DFT results

With PET-MAD-S 1.6 (machine-learned potential), we obtain for LaB4C4 in P-6m2 (+1.2% (0001) biaxial strain) a volume of 13.1 Å³/atom.
Experiment gives UCoGa5 (P4/mmm) a volume of 17.21 Å³/atom (diffraction). Calculations on UCoGa5 in P4/mmm with BEEF-vdW yield a volume of 17.5 Å³/atom.
With SevenNet-0 (machine-learned potential), we obtain for Cr3Se4 in R-3 a volume of 21.6 Å³/atom.
With DFT-r2SCAN, we obtain for CaNb2S6 in C2/m a volume of 24.5 Å³/atom.
With DFT-r2SCAN, we obtain for Na2SiSe3 in Cmc2_1 (-0.5% (001) biaxial strain) a volume of 27.4 Å³/atom.
Calculations on FePd2Ni5 in I4/mmm (at 1.5 GPa) with EAM (force field) yield a volume of 12.0 Å³/atom.
Calculations on HfZrW4Mo2C6 in Pm with PET-OMat-S (machine-learned potential) yield a volume of 11.9 Å³/atom.
In experiments on GaSe (P63/mmc), the volume is 24.24 Å³/atom (diffraction). Calculations on GaSe in Fm-3m with r²SCAN-L yield a volume of 20.8 Å³/atom.
With optB88-vdW, we obtain for Cd4SnSiO8 in P2/m a volume of 12.3 Å³/atom.
With DFT-PBEsol, we obtain for MgAl2Se4 in Ima2 (C2 order) a volume of 24.6 Å³/atom.
Calculations on Rb3VTe4 in I-43m with HSE03 yield a volume of 43.1 Å³/atom.
With DFT-PBEsol, we obtain for BaSrCuAsO in Pm (Pm order with 64% unlike pairs) a volume of 22.3 Å³/atom.
Calculations on Hf3TiTa4Si4 in Amm2 (-1% axial strain in the [010] direction) with DFT-r2SCAN yield a volume of 17.3 Å³/atom.
Calculations on Rb2Li2SeTe in P4mm with SevenNet-0 (machine-learned potential) yield a volume of 29.9 Å³/atom.
Experiment gives C16F8I2 (P21/c) at ambient pressure a volume of 15.33 Å³/atom (123 K, diffraction). Calculations on C16F8I2 in P2_1/c (pressure: 4 GPa) with r²SCAN+D3(BJ) yield a volume of 12.6 Å³/atom.
Calculations on Pb2GeO4 in I4/mmm with BEEF-vdW yield a volume of 14.3 Å³/atom.
With MACE-MPA-0 (machine-learned potential), we obtain for Ti3CoPd2Ge3 in Amm2 a volume of 15.1 Å³/atom.
Calculations on Co2NiSn in P4/mmm with DFT-PBEsol yield a volume of 12.4 Å³/atom.
With DFT-r2SCAN, we obtain for Mg5HgS4Se2 in P3m1 (-4.5% (11-20) biaxial strain) a volume of 23.4 Å³/atom.
Calculations on Hf2MoSi2 in C2/m with PET-OMat-S (machine-learned potential) yield a volume of 17.1 Å³/atom.
With MACE-MPA-0 (machine-learned potential), we obtain for ZrMoSn2S8 in C2/m a volume of 23.2 Å³/atom.
Calculations on LaH2Cl in R-3m with PET-OMAD-S+D3(BJ) (machine-learned potential) yield a volume of 16.2 Å³/atom.
Calculations on fcc NpH2 with MACE-MPA-0 (machine-learned potential) (remark: not the ground state) yield a volume of 12.1 Å³/atom.
With DFT-PBEsol, we obtain for SrCdW2O8 in I-4 a volume of 13.4 Å³/atom.